Computed values

With DFT (r2SCAN), we obtain for Ir2CaSr7O12 [R32] a largest atomic moment of 0.47 μB, a magnetisation of 0.07 T and a lead of parallel spins over the best other order of 2 meV per magnetic atom.

Calculations on FeCa3Sb [Pm-3m] with DFT (r2SCAN) yield a largest atomic moment of 2.15 μB, a magnetisation of 0.00 T, a size of the spin polarisation at Fermi level of 0.00 % and a lead of parallel spins over the best other order of -15 meV per magnetic atom.

With DFT (r2SCAN), we obtain for V5Ge3 [P63/mcm] a largest atomic moment of 1.47 μB, a magnetisation of 0.17 T and a size of the spin polarisation at Fermi level of 20 %.

Calculations on V2BaLiSi4O12 [C2/m] with r2SCAN+U yield a largest atomic moment of 1.84 μB, a magnetisation of 0.00 T and a lead of parallel spins over the best other order of -15 meV per magnetic atom.

Calculations on AlTiB2O6 [R-3] with r2SCAN+U yield a largest atomic moment of 0.75 μB, a magnetisation of 0.00 T and a lead of parallel spins over the best other order of -1 meV per magnetic atom.

Calculations on NiZn3O4 [Cmc21] with r2SCAN+U yield a largest atomic moment of 1.66 μB, a magnetisation of 0.00 T and a lead of parallel spins over the best other order of -2 meV per magnetic atom.

Calculations on Rh2SrSb2 [P4/nmm] with DFT (r2SCAN) (remark: the magnetic order is undecided) yield a largest atomic moment of 0.31 μB, a magnetisation of 0.00 T, a size of the spin polarisation at Fermi level of 0.00 % and a lead of parallel spins over the best other order of -1 meV per magnetic atom.

Calculations on MnCoNi2 [P4/mmm] with DFT (r2SCAN) yield a largest atomic moment of 3.54 μB, a magnetisation of 1.76 T, a size of the spin polarisation at Fermi level of 39 % and a lead of parallel spins over the best other order of 90 meV per magnetic atom.

With DFT (r2SCAN), we obtain for Th2S3 [Pnma] (remark: the magnetic order is undecided) a largest atomic moment of 0.06 μB, a magnetisation of 0.03 T and a size of the spin polarisation at Fermi level of 22 %.

Calculations on Co4CuO5 [P-1] with r2SCAN+U+rVV10 yield a largest atomic moment of 2.57 μB, a magnetisation of 0.00 T and a lead of parallel spins over the best other order of -78 meV per magnetic atom.

Calculations on MnPd9 [P4/m] with DFT (r2SCAN) yield a largest atomic moment of 4.18 μB, a magnetisation of 0.56 T, a size of the spin polarisation at Fermi level of 44 % and a lead of parallel spins over the best other order of 34 meV per magnetic atom.

In experiments on Ti4Fe3CaO12 (Im-3), the ordered moment is 3.78 μB (for Fe, 1.5 K, neutron powder diffraction). Calculations on Ti4Fe3CaO12 [Im-3] with r2SCAN+U (remark: the magnetic order is undecided) yield a largest atomic moment of 3.42 μB, a magnetisation of 0.67 T and a lead of parallel spins over the best other order of 0.0 meV per magnetic atom.

With DFT (r2SCAN), we obtain for TiAgTlTe3 [Cmcm] (remark: the magnetic order is undecided) a largest atomic moment of 0.25 μB, a magnetisation of 0.00 T, a size of the spin polarisation at Fermi level of 0.00 % and a lead of parallel spins over the best other order of -3.2 meV per magnetic atom.

Calculations on Sr4Ni3O9 [P321] with r2SCAN+U (remark: the magnetic order is undecided) yield a largest atomic moment of 1.69 μB, a magnetisation of 0.04 T and a lead of parallel spins over the best other order of 0.0 meV per magnetic atom.

With DFT (r2SCAN), we obtain for Ti3InO [Pm-3m] (remark: the magnetic order is undecided) a largest atomic moment of 0.62 μB, a magnetisation of 0.49 T, a size of the spin polarisation at Fermi level of 15 % and a lead of parallel spins over the best other order of 4 meV per magnetic atom.

With DFT (r2SCAN), we obtain for Y4LiN4 [I4/mmm] (remark: the magnetic order is undecided) a largest atomic moment of 0.04 μB, a magnetisation of 0.08 T and a size of the spin polarisation at Fermi level of 55 %.